crystal	space group	system	theory	remark	result	measured
rhombohedral BaBiO3	R-3	-	r2SCAN+rVV10	-	ρ 7.99 g/cm^3; energy of cohesion 4.73 eV per atom	BaBiO3 (orthorhombic): density = 7.88 g/cm³
PbThF6	Pmc2_1	-	r2SCAN+rVV10	-	formation energy -3.78 eV per atom	-
MgHf3H8	Pm-3m	-	r²SCAN	-	cell volume per atom 8.6 Å3/atom	-
Sc2Pb	P4/nmm	-	r²SCAN	-	ΔE vs. competing phases 10 meV atom⁻¹; density of states at the Fermi level 0.51 per eV per atom	-
PmMg15Sn8	F-43m	-	r²SCAN	4f moments left out	magnetic moment per atom 0.00 μB per atom	-
Cs2MnPdBr6	Fm-3m	-	r2SCAN+U+rVV10	-	cell volume per atom 30.0 Å3/atom	-
Sr2CuRhO6	I4/m	-	r²SCAN	-	formation energy -1.73 eV per atom	-
RuSeS	P213	-	GGA-PBE	-	ρ 7.13 g/cm^3; ΔE vs. competing phases 17 meV atom⁻¹; energy of cohesion 4.62 eV per atom	-
Y2Ru2O7	Fd-3m	-	HSE	-	computed smallest direct gap 1.79 eV	-
Ba2Au(PO4)2	C2/m	-	r²SCAN	-	formation energy -2.54 eV per atom	-
monoclinic LiYO2	-	-	r²SCAN	-	cell volume per atom 13.0 Å3/atom	volume = 12.87 Å³/atom (diffraction)
HfTaTe4	P2/m	-	r2SCAN+rVV10	-	cell volume per atom 28.8 Å3/atom	-
Rb4Au5	Pmmm	-	r²SCAN	-	formation energy -0.31 eV per atom	-
K2MnO2	Ibam	-	GGA-PBE	-	cell volume per atom 17.5 Å3/atom	-
YAuO2	R-3m	-	r2SCAN+rVV10	-	cell volume per atom 16.3 Å3/atom	-
Y2Te2Se	R-3m	-	r2SCAN+rVV10	-	magnetic moment per atom 0.00 μB per atom	-
Co2Pt	Cmcm	-	r²SCAN	-	formation energy -0.08 eV per atom	-
Li2ThSe3	C2/m	-	HSE	-	computed VBM–CBM gap 2.72 eV	-
CsTl2GaF6	F-43m	-	HSE06 with spin-orbit coupling	-	computed VBM–CBM gap 4.68 eV	-
LaTiTaO6	P312	-	HSE	-	computed smallest direct gap 5.37 eV; ρ 6.35 g/cm^3; ΔE vs. competing phases 5 meV atom⁻¹	-
Li2Ge2O5	Ccc2	-	r²SCAN	-	cell volume per atom 12.5 Å3/atom	-
AlH3TeO6	P6_3	-	r2SCAN+rVV10	-	cell volume per atom 9.5 Å3/atom	-
NaFe11O16	Cm	-	r2SCAN+U	-	magnetisation μ_0M 0.57 T; min(E_non-FM) − E_FM -146 meV per magnetic atom	-
LiMg2Si	Fm-3m	-	HSE	-	ρ 1.94 g/cm^3; ΔE vs. competing phases 185 meV atom⁻¹	-
Th2Ru3Ir3B4	Imm2	(101) surface	r²SCAN	-	E_surf 2.15 J m⁻²	-
KSbF6	P4_2/mcm	-	GGA-PBE	-	ρ 3.14 g/cm^3; ΔE vs. competing phases 7 meV atom⁻¹; energy of cohesion 3.86 eV per atom	KSbF6 (cubic, Ia-3): density = 3.457 g/cm³
BeB2C2	Imm2	-	r²SCAN	-	magnetic moment per atom 0.00 μB per atom	-
Cd5Ni2O8	Immm	-	r2SCAN+U	-	cell volume per atom 12.5 Å3/atom	-
ScHf4N5	I4/m	-	r²SCAN	-	magnetic moment per atom 0.00 μB per atom	-
KLi2Bi	Pmmn	-	HSE	-	computed smallest direct gap 0.77 eV; ρ 3.75 g/cm^3; ΔE vs. competing phases -12 meV atom⁻¹	-
Cr3Zr4S8	P-3m1	-	r²SCAN	-	cell volume per atom 18.0 Å3/atom	-
RbAu4In4	I4/m	-	r2SCAN+rVV10	-	magnetic moment per atom 0.00 μB per atom	-